According to HSE06, the (010) surface of MgCdS2 in Pmmn (7.9 Å film) has a calculated minimum direct band gap of 2.157 eV.
According to r2SCAN+D3(BJ), an atomically thin sheet of monoclinic Bi₂Sb₄SeTe₈ in Cm (N = 2 layers) has a calculated minimum direct band gap of 0.679 eV.
When TeI (P-1) is measured, the band gap is 1.1 eV (300 K, thermal activation). According to HSE06+D3(BJ), beta-tellurium monoiodide has a calculated minimum direct band gap of 1.625 eV.
According to HSE06, trigonal Na₆OTe₂ (10-10) in P-3m1 (17.6 Å thick film) has a calculated minimum direct band gap of 2.080 eV.
At the rev-vdW-DF2 level, an atomically thin sheet of orthorhombic Bi₂Sb₂S₃Se₃ in Pmc2₁ (1-layer-thick film) shows a calculated minimum direct band gap of 1.046 eV.
At the HISS level, tetragonal ordered Mg₀.₅Hg₀.₅Te in I-42d shows a calculated minimum direct band gap of 1.897 eV and a hole effective mass (harmonic mean over directions) of 0.287 m_0.
At the r2SCAN+rVV10 level, orthorhombic Bi₂SSe₂ (001) in Pnma (5.8 Å thick film) shows a calculated minimum direct band gap of 1.114 eV.
At the HSE12s level, the (010) surface of SnGe4Si in Cm (8.2 Å film, hydrogen-capped) shows a calculated minimum direct band gap of 1.747 eV.
At the HSE06 level, a (100) slab of TaMg₂N₃ (t_film ≈ 10 Å, surface ∥ parent {11-20}_hex, Ca replacing the outermost Mg) shows a calculated minimum direct band gap of 2.662 eV.
According to r2SCAN, monoclinic BiScSr₂O₆ (010) in P2₁/c (11.6 Å thick film) has a calculated minimum direct band gap of 1.552 eV.
According to HSE06, orthorhombic Zn₃CdMgTe₅ (010) in Imm2 (8.8 Å thick film) has a calculated minimum direct band gap of 2.627 eV.
At the HSE12 level, an atomically thin sheet of monoclinic ordered MoSe₀.₅Te₁.₅ in P2/m (N = 4 layers) shows a calculated minimum direct band gap of 1.567 eV.
According to r2SCAN+rVV10, a sheet of Hf2TiSe6 in P-31m (2 layers) has a calculated minimum direct band gap of 0.838 eV.
At the r2SCAN+D3(BJ) level, In5GaSe3S3 in Cm shows a calculated minimum direct band gap of 1.066 eV.
According to HSE06, rhombohedral SrBaSeTe in R3m has a calculated minimum direct band gap of 3.005 eV.
At the HISS level, trigonal TlRbS (11-20) in P3m1 (4.3 Å thick film) shows a calculated minimum direct band gap of 2.718 eV.